First-principles data

With PBEsol, we obtain for Zn4Ni2GeO8 [I4/mmm] a calculated density of 6.47 g/cm³.
Calculations on rhombohedral GeTe [R-3m, No. 166] with HSE06 yield a computed band gap E_g of 0.09 eV. When GeTe (R3m) is measured, the optical gap is 0.8 eV (crystalline, approximate absorption edge, probably Burstein-shifted above the true gap).
With PBE, we obtain for K4MnSbCl3 [P4/nmm] a max. atomic moment of 3.86 Bohr magnetons, a saturation magnetization of 0.00 T and an energy gain of the FM state over the most stable alternative spin configuration of -360 meV per magnetic atom.
Calculations on MgMnAl [Imma] with r²SCAN yield a calculated density of 3.43 g/cm³, an energy of cohesion of 2.96 eV/atom and a DOS at E_F of 0.581 per eV per atom.
With r2SCAN fit to orders, mean field, we obtain for tetragonal SrMnAsF [P4/nmm, No. 129] (transition: Néel) a mean-field Néel temperature T_N from energy mapping of 1457 K.
Calculations on ScPd3Zn2 [Cmmm] with r²SCAN yield a formation energy per atom of -0.72 eV/atom.
With r²SCAN, we obtain for SnMo6S8 Chevrel phase a volume of 18.9 Å^3/atom. Experiment gives it a volume of 18.54 Å³/atom (diffraction).
Calculations on orthorhombic ordered Sr0.5Ca0.5Al2O4 [Imm2, No. 44] with r²SCAN yield a r2SCAN-calculated ε_inf of 2.84.